SmOCl (R-3m)
functional: DFT-PBEsol
formation energy: -2.8 eV/atom
expt.: SmOCl (P4/nmm): formation enthalpy = -994.9 kJ/mol (powder, average of published experimental values)

Ge7SiC8 (R3m), at 1.5 GPa
functional: r2SCAN+rVV10
lattice constant a: 2.967 Å
lattice constant c: 76.39 Å
density: 5.410 g/cm³
mean distance to the nearest neighbour: 1.907 Å
shortest distance from Ge to its first shell of neighbours: 1.877 Å
longest distance from Ge to its first shell of neighbours: 2.967 Å